Calculations on the (0001) surface of hcp lutetium (thickness t = 10.7 Å) with DFT (PBEsol) yield a density of states within about 0.2 eV of the Fermi energy of 2.175 states/eV per atom.
With HSE06+D3(BJ), we obtain for the (110) surface of zinc-blende AlAs [F-43m] (6.1 Å film) a calculated lowest direct band-gap energy E_dir of 1.190 eV. Experiment gives bulk AlAs (zincblende, F-43m) a smallest direct gap of 3.14 eV (300 K, transmission).
With vdW-DF, we obtain for a neutral Mo-site vacancy (V_{Mo}) in WMoS3Se [P3m1, #156] (periodic cell with 24 atoms) (remark: doubtful: the moment doesn't fit the electron count, so bands are partly filled on this k-mesh) a total magnetic moment per cell of 1.109 Bohr magnetons and a largest atomic spin magnetic moment of 0.155 Bohr magnetons.
Calculations on Sn2FeTaO6 [Fm-3m, #225] with DFT (PBEsol) (remark: not the ground state) yield a volume per atom of 12.5 Å^3/atom.
Calculations on the (0001) surface of D019 Mg3Sn (thickness t = 12.9 Å) with DFT (PBEsol) yield a work function of 3.64 eV.
With LAK, we obtain for fergusonite lutetium tantalate [C2/c, #15] a calculated maximum gap around the Fermi energy of 4.662 eV and a calculated energy gap between occupied and unoccupied states of 4.662 eV.
Calculations on NaBiH6 [R-3, #148] with DFT (PBEsol) yield a density of states within about 0.4 eV of the Fermi energy of 0.084 states/eV per atom.
With DFT (PBEsol), we obtain for Ba2Mn3As2O2 [I-4m2, #119] a lattice constant a of 4.048 angstrom and a lattice constant c of 19.85 angstrom.
Calculations on a substitutional Zn impurity at the In site (Zn_{In}) (site 3 of 3) in Ga2In3As5 [Cm, #8] (1 out of 9) with r2SCAN meta-GGA yield a lattice constant a of 7.224 angstrom, a cell length b of 4.172 angstrom, a lattice constant c of 17.23 angstrom, a mean dopant–neighbour distance over the 4 closest atoms of 2.446 angstrom and a volumetric strain based on volume per atom of -1.896 %.
With PBE+rVV10L, we obtain for Fe2PBr [P4mm, #99] a density of states within about 0.2 eV of the Fermi energy of 0.632 states/eV per atom, an average electron speed at the Fermi level of 2.540 10⁵ m/s, a near-EF spin polarization of -21.70 % and a largest atomic spin magnetic moment of 2.177 Bohr magnetons.
Calculations on ScIn2GaN4 [Cmmm, #65] with HSE06 hybrid DFT yield a calculated energy band gap of 1.47 eV.
Calculations on a neutral F-site vacancy (V_{F}) in sodium octafluoroprotactinate(V) [I4/mmm, #139] (24 atoms per supercell, pure elements as reference) with r2SCAN meta-GGA (remark: doubtful: it includes the strain energy of another functional's geometry) yield a formation energy E_f of 4.62 eV.
With DFT (PBE), we obtain for the (11-20) surface of CuPt-ordered InAlP2 (thickness t = 8.1 Å) an average distance from each atom to its closest neighbor of 2.406 angstrom, a film thickness (nucleus to nucleus) of 6.817 angstrom and a minimum distance between any two atoms of 2.347 angstrom.
With DFT-LDA, we obtain for LaPtIn [P-62m, #189] a calculated energy band gap of 0.00 eV. As measured, LaPtIn (P-62m) has a band gap of 0 eV (a metal, no gap).
Calculations on WNbS3Te [P3m1, #156] with r2SCAN+rVV10 (remark: doubtful) yield a density of states within about 0.4 eV of the Fermi energy of 0.472 states/eV per atom.
Calculations on zircon-type thorium germanate with HSEsol yield a calculated energy band gap of 5.75 eV.
With DFT (PBE), we obtain for the (111) surface of L12 MnNi3 (thickness t = 8.2 Å) a work function of 4.74 eV.
Calculations on the (010) surface of WMo2 [C2/m, #12] (thickness t = 8.9 Å) with r2SCAN meta-GGA yield a density of states within about 0.2 eV of the Fermi energy of 0.807 states/eV per atom.
With SevenNet-0 (machine-learned potential), we obtain for a substitutional Cs impurity at the Ba site (Cs_{Ba}) in BaSrO2 [P4/mmm, #123] (1 out of 8) an energy of substitution of 3.92 eV.
With DFT (PBE), we obtain for the (110) surface of zinc telluride [F-43m, #216] (thickness t = 6.4 Å) an electron affinity (EA) of 3.37 eV. Experiment gives ZnTe (zincblende, F-43m) an electron affinity of 3.53 eV.
With DFT (PBE), we obtain for In3Al3Sb2P2As2 [Cm, #8] an electron effective mass of 0.06 m0.
Calculations on a sheet of Bi3SbS2Te4 with LAK (remark: doubtful) yield an electron affinity (EA) of 4.00 eV.
With DFT (PBEsol), we obtain for the (11-20) surface of SnSi3 [P3m1] (6.0 Å film, hydrogen-capped) a surface energy referenced to the bulk and molecular H2 of 0.152 J m⁻².
Calculations on a neutral Zn-site vacancy (V_{Zn}) (site 3 of 3) in CdZn5O6 [R3, #146] (periodic cell with 24 atoms) with PBE+D3 (remark: doubtful: the moment doesn't fit the electron count, so bands are partly filled on this k-mesh) yield a calculated maximum gap around the Fermi energy of 0.822 eV and a calculated energy gap between occupied and unoccupied states of 0.000 eV.
Calculations on the (11-20) surface of K4HgP2 [R-3m, #166] (thickness t = 8.4 Å) with PET-OMat-S (machine-learned potential) yield a γ_surf of 0.26 J m⁻².
Calculations on the (11-20) surface of lonsdaleite silicon (H-terminated 5.7 Å slab) with DFT-LDA yield an IP of 5.34 eV.
With MACE-MPA-0 (machine-learned potential), we obtain for a substitutional Ga impurity at the Al site (Ga_{Al}) (next to 1 As and 3 P) in Al3P2As [Imm2, #44] (1 out of 15) an energy of substitution of 0.38 eV.
Calculations on GeSb2STe3 [R3m, #160] with r2SCAN+rVV10 (remark: doubtful: it includes the strain energy of another functional's geometry) yield a ΔEf of -0.12 eV atom⁻¹.
Calculations on the (010) surface of LuRuB4 [Pbam, #55] (thickness t = 11.4 Å) with DFT (PBE) yield an average distance from each atom to its closest neighbor of 1.952 angstrom, a film thickness (nucleus to nucleus) of 9.877 angstrom and a minimum distance between any two atoms of 1.711 angstrom.
With DFT-LDA, we obtain for InGaSSe [P3m1, #156] a calculated energy band gap of 0.50 eV.
With DFT (PBE), we obtain for a sheet of ZrV2O6H2 an electron affinity (EA) of 5.06 eV.
With DFT (PBE), we obtain for a neutral Ga-on-In antisite in InGaAsSb [R3m] (28-atom cell) a mean outward displacement of first-shell atoms from the defect site of -0.125 angstrom and a max. displacement of host atoms of 0.127 angstrom.